| compound | space group | functional | remark | calculated electronic band gap [eV] | experimental value |
|---|---|---|---|---|---|
| tetragonal Cs₂Te₄O₉ | I4̄2d | HSE06 | - | 3.91 | - |
| rhombohedral MgCdTi₂O₆ (magnesium cadmium titanium oxide) | R3 | HSE06 | - | 4.90 | - |
| rhombohedral Tl₃SbS₃ | R3m | r²SCAN+rVV10 | - | 1.60 | band gap 1.48 eV (direct) |
| InNb3O9 | P21/c | r2SCAN | - | 2.83 | - |
| hexagonal Ba₃(BO₃)As | P6₃/mmc | HSE06 | - | 2.25 | - |
| trigonal SrCd₂Cl₆ (strontium cadmium chloride) | P3̄1m | an optimally tuned hybrid with spin-orbit coupling | - | 7.24 | - |
| WMo2O6 | P42/mnm | HSE06 | - | 0.17 | - |
| orthorhombic CaPdSb (calcium palladium antimonide) | Pnma | r2SCAN | - | 0.00 | - |
| monoclinic Y₂O₂(O₂) | C2/m | DD-RSH-CAM with spin-orbit coupling | - | 7.28 | - |
| tetragonal Zr₁₅WO₃₂ (zirconium tungsten oxide) | I4̄2m | PBE0 | - | 3.42 | - |
| tetragonal Mg-Pd-Ga compound MgPd₁₄Ga | P4/mmm | r2SCAN | - | 0.00 | - |
| Cd2AuGaSe4 | I-42m | G0W0 with spin-orbit coupling | - | 0.72 | - |
| monoclinic PbAs₂O₄ | P2₁/c | HSE06 | - | 3.97 | - |
| rhombohedral YCu₃Te₃ (yttrium copper telluride) | R3̄ | r²SCAN+rVV10 | - | 0.82 | YCu3Te3 (trigonal, P-3): band gap 0.72 eV (thermal gap from conductivity) |
| monoclinic Sc₂Zr₃O₉ (scandium zirconium oxide) | C2/m | HSE06 | - | 3.55 | - |
| K2ZnS2 | Ibam | HSE06 | - | 3.81 | band gap 3.9 eV (powder, diffuse reflectance) |
| rhombohedral Na₂Sn(OH)₆ | R3̄ | HSE06 | - | 5.45 | - |
| orthorhombic Al₅O₃N₃ | Pmm2 | HSE06 | - | 5.04 | - |
| cubic MoSI | F4̄3m | DD-r²SCANH with spin-orbit coupling | - | 1.79 | - |
| hexagonal CsDyO₂ (cesium dysprosium oxide) | P6₃/mmc | HSE06 | 4f levels left out | 4.18 | - |
| orthorhombic Tb₃CoO₆ (terbium cobalt oxide) | Cmc2₁ | HSE06 | 4f levels left out | 3.26 | - |
| cubic Cs₃AlF₆ | - | HSE06 | - | 8.76 | - |
| triclinic Hf₃ZrO₈ (hafnium zirconium oxide) | P1̄ | evGW0 | - | 6.21 | - |
| monoclinic SiSeS | P2₁/c | an optimally tuned hybrid with spin-orbit coupling | - | 4.51 | - |
| alpha-PbO₂ | Pbcn | r2SCAN | - | 0.00 | PbO2 (β, P42/mnm): optical gap 1.7 eV |
| cubic Ba₃MgO (barium magnesium oxide) | Pm3̄m | r2SCAN | - | 0.00 | - |
| Ba24CrW7O48 | Fm-3m | HSE06 | - | 2.40 | - |
| monoclinic Zr₃TiSn₄O₁₂ (zirconium titanium tin oxide) | Pm | HSE06 | - | 3.45 | - |
| cubic NaIn₇Si₄F₂₄ | P4̄3m | PBE0 | - | 5.32 | - |
| Ba3FeNb2O9 | P-3m1 | HSE06 | - | 1.27 | - |
| Pd2P2O7 | C2/c | HSE06 | - | 2.87 | - |
| triclinic SbTe₂F₆ | P1̄ | G0W0 with spin-orbit coupling | - | 2.29 | - |